K2CsH6N3 (space group #8) was studied in revTPSS (remark: doubtful: it includes the strain energy of another functional's geometry), where its E_form equals -0.24 eV/atom. Within HLE17, Sc2CF2 (space group #164) (remark: doubtful) is found to have a direction-averaged hole mass m_h (harmonic mean) of 1.341 m0. Within LDA, ZnGeP2 (space group P-4m2) (+1% biaxial strain in the (001) plane) is found to have a volume per atom of 19.6 Å^3/atom. Experiment gives unstrained ZnGeP2 (I-42d) a volume of 20.05 Å³/atom (diffraction). Within GW (G0W0 from PBEsol), zinc(II) oxide (space group #216) is found to have a calculated band gap of 1.71 eV. In experiments on it, the band gap is 3.27 eV (zinc blende). Within r2SCAN, Hg2CdTe2Se (space group #36) is found to have a volume per atom of 33.3 Å^3/atom. B3As2Sb (space group I-4m2) (+1% biaxial strain in the (001) plane) was studied in evGW0@r2SCAN, where its calculated smallest direct gap equals 1.527 eV. Within PBEsol, Pd2ZrHf (space group #47) (with the lattice vectors of HfZrAu2) is found to have a resistivity ρ at 300 K of 27.1 μΩ·cm. Within r2SCAN, ZrLi2Na2O4 (space group #12) is found to have an electron effective mass of 0.65 m0. Hg4Zn3Se2Te5 (space group R3m) (+2.4% biaxial strain in the (11-20) plane) was studied in PBEsol (remark: without LO-TO splitting), where its ω_max(Γ) equals 201 cm^-1. Within HISS+SOC, CuGaSTe (space group P-3m1) is found to have a calculated band gap of 0.00 eV. Within optB86b-vdW, Sn2Cu5In (space group #38) (remark: doubtful) is found to have a DOS within ~0.2 eV of E_F of 0.234 states/eV per atom. Within PBEsol, Pd2PtSc (space group #123) (under 5 GPa pressure) is found to have a DOS within ~0.2 eV of E_F of 0.742 states/eV per atom and a mean Fermi velocity ⟨v_F⟩ of 3.644 10⁵ m/s. Within MS1, Ti2TaCu3 (space group P2/m) is found to have a DOS within ~0.2 eV of E_F of 0.956 states/eV per atom. GaIrCaBa (space group #160) was studied in PET-OMAD-S (machine-learned potential), where its lowest q = 0 optical phonon frequency ν_opt (minus sign if imaginary) equals 64.23 cm^-1. Within r2SCAN, AlCu2 (space group #12) is found to have a mean bond length between the Cu site and its 12 nearest neighbours of 2.608 Å. AgIn2Ga (space group Cm) was studied in BEEF-vdW, where its E_form equals 0.05 eV/atom. Within WC, VWC2 (space group #38) is found to have a DOS within ~0.2 eV of E_F of 0.734 states/eV per atom. AlGa4BN6 (space group #146) (under 6 GPa pressure) was studied in PET-OMAD-S (machine-learned potential), where its volume per atom equals 9.9 Å^3/atom. Within B3PW91, PtMnO3 (space group #148) is found to have a calculated band gap of 3.12 eV. Within PBEsol, P2Te5 (space group #43) is found to have a lattice constant a of 11.73 Å, a b-axis lattice constant of 24.95 Å, a lattice constant c of 6.902 Å, a mass density of 4.604 g cm⁻³ and an average nearest-neighbor distance ⟨d_NN⟩ of 2.531 Å. Within HSE06+D3(BJ), 2H-niobium disulphide ((0001) plane strained biaxially by -1.2%) is found to have a calculated band gap of 0.00 eV. Measurements on unstrained NbS2 (P63/mmc) find a band gap of 0 eV (a metal, no gap). Within PBEsol, SnAgNaMgS4 (space group #82) is found to have a Hill-averaged shear modulus G_H of 11.63 GPa, an aggregate Young's modulus Y (VRH) of 32.21 GPa, an elastic stiffness c11 of 56.83 GPa, an elastic stiffness c12 of 43.32 GPa, an elastic stiffness c13 of 41.54 GPa and an elastic stiffness c33 of 53.80 GPa. CrTa3 (space group #123) (with the lattice vectors of Ta3W) was studied in PBEsol+SOC, where its net spin moment equals 0.00 μB per atom. aluminium monoxycarbide (space group #122) was studied in HSE06, where its E_form equals -1.33 eV/atom. Within HSE06, InCuTiMg (space group #99) (remark: without LO-TO splitting) is found to have an ω_max(Γ) of 229 cm^-1. Within PBEsol, Al2PtHf6 (space group #189) ((11-20) plane strained biaxially by -3%) is found to have a calculated band gap of 0.00 eV. titania(B) (space group #12) was studied in PBEsol, where its Hill-averaged shear modulus G_H equals 64.10 GPa, its aggregate Young's modulus Y (VRH) equals 173.2 GPa, its ν_H equals 0.351, its longitudinal sound speed in the polycrystalline material equals 8.658 km/s and its transverse wave speed c_T in a polycrystalline solid equals 4.144 km/s. Experimentally, TiO2 (phase not stated) has a shear modulus of 113 GPa (polycrystal, 298 K), a Poisson's ratio of 0.28 (polycrystal, 298 K), a longitudinal speed of sound of 9.26 km/s (298 K) and a transverse speed of sound of 5.13 km/s (298 K). Experimentally, TiO2 (tetragonal) has a Young's modulus of 283 GPa. fluorite-type platinum dialuminide (uniaxial strain ε = -3.6% along [001]) was studied in r2SCAN, where its volume per atom equals 17.0 Å^3/atom. When unstrained PtAl2 (Fm-3m) is measured, the volume is 17.20 Å³/atom (diffraction). SnGe2SiTe8 (space group #81) was studied in PET-MAD-S 1.6 (machine-learned potential), where its volume per atom equals 35.9 Å^3/atom. Within PET-MAD-S 1.6 (machine-learned potential), In2AgPS2 (space group #119) is found to have an elastic stiffness c44 of 20.80 GPa, a ν_H of 0.363, a longitudinal sound speed in the polycrystalline material of 4.096 km/s, a transverse wave speed c_T in a polycrystalline solid of 1.899 km/s and an elastic Debye temperature θ_D of 217.8 K. Within PBEsol, Al2Ga2InSb5 (space group #160) is found to have a bulk modulus B of 50 GPa. SnGeSi2O8 (space group #12) was studied in PBEsol, where its ε_s equals 13.5.